Calculated properties

- Pd7Ta [#139]: GFN1-xTB (tight binding) (remark: without LO-TO splitting) highest optical phonon frequency at Γ 205 cm-1
- Bi2Si2O7 [#12]: DFT-r2SCAN volume 13.9 Å³ per atom
- SnS [#31]: rev-vdW-DF2 formation energy from the elements -0.57 eV atom⁻¹; vs expt.: SnS (Pnma): formation enthalpy -0.518 eV/atom (298 K)
- Ca4CdSn2 [R-3m], at 6 GPa: DFT-r2SCAN DOS within ~0.2 eV of EF 0.229 states/eV per atom
- NbLaSr2O6 [#12]: DFT-r2SCAN transverse elastic wave velocity in the polycrystal 2.934 km/s, elastic Debye temperature θD 396.0 K
- AlAu4Ag4 [#8], biaxially strained by -1% in the (001) plane: DFT-r2SCAN maximum first-shell Ag–neighbour separation r_max 2.982 Å, strain perpendicular to the (001) plane 1.652 %
- AlNb3 [#123]: PBEsol+DMFT calculated Eg 0.00 eV; vs expt.: AlNb3 (Pm-3n): band gap 0 eV (a metal, no gap)
- Hf6C [#162]: SOGGA DOS within ~0.2 eV of EF 0.694 states/eV per atom
- LiAs3O8 [#12], biaxially strained by -1.5% in the (001) plane: vdW-DF-C09 calculated direct gap Eg,dir 1.526 eV
- arsenopyrite-type RhSb2: DFT-PBEsol calculated Eg 0.00 eV
- ordered ZrRhSb0.75As0.25 [#215]: DFT-HSE06 calculated direct gap Eg,dir 1.635 eV, harmonic average of the effective mass of holes over crystal directions 0.360 m_0
- ordered ZnS0.25Se0.75 [#38]: DD-r²SCANH calculated Eg 2.81 eV
- CdCa2O2I2 [#12]: DFT-HSE06 calculated direct gap Eg,dir 4.043 eV, 50th-percentile optical transition energy 7.423 eV
- Co2Np [#227]: MACE-MPA-0 (machine-learned potential) volume 14.5 Å³ per atom; vs expt.: volume 14.56 Å³/atom (diffraction)
- Ga3Cu [#136]: DFT-r2SCAN mass density 6.528 g cm⁻³, ⟨dNN⟩ 2.446 Å, unit-cell edge length a 6.343 Å, lattice parameter c 6.896 Å, mean bond length between the Cu site and its 9 nearest neighbours 2.527 Å
- FeCaSi2 [#63], with the lattice vectors of CaFeGe2: DFT-r2SCAN calculated Eg 0.00 eV
- NbScCa2O6 [#225]: DFT-HSE06 (remark: doubtful: two programs disagree under PBEsol) calculated Eg 4.34 eV
- RhPd3 [Pmmn]: DFT-PBEsol mass density 12.15 g cm⁻³, unit-cell edge length a 4.493 Å, length of lattice vector b 5.435 Å, mean bond length between the Pd site and its 12 nearest neighbours 2.733 Å
- TaLi3O4 [#113]: DD-r²SCANH calculated Eg 6.92 eV; vs expt.: TaLi3O4 (alloy, Fm-3m): band gap 4.65 eV
- Sn3Pd7 [#12], biaxially strained by +1% in the (001) plane: HSE03 volume 16.7 Å³ per atom
- RuCs2F6 [#164]: DFT-r2SCAN net spin moment 0.22 μB/atom
- Ga4MgSr [#191]: vdW-DF-cx (remark: doubtful: it includes the strain energy of another functional's geometry) formation energy from the elements -0.38 eV atom⁻¹
- SbO2 [#15], with the lattice vectors of BiO2: DFT-PBEsol ⟨dNN⟩ 2.040 Å, average first-shell bond length around the Sb site 2.098 Å
- AgSnGaF6 [P3], +1.5% biaxial strain in the (0001) plane: DFT (LDA) calculated direct gap Eg,dir 3.603 eV